DFT results

[HSE06@PBE] tetragonal ordered In0.8Al0.2P(100) (I-4, no. 82), 18.5 Å slab: calculated minimum direct band gap = 1.713 eV; vs measured: In0.8Al0.2P (P63mc): band gap = 1.8 eV (nanostructure, 300 K, broad cathodoluminescence peak assigned to the shell)
[WC] zinc blende Si0.5Ge0.5(110) (F-43m, no. 216), 7.9 Å slab, dangling bonds saturated with H: calculated minimum direct band gap = 1.143 eV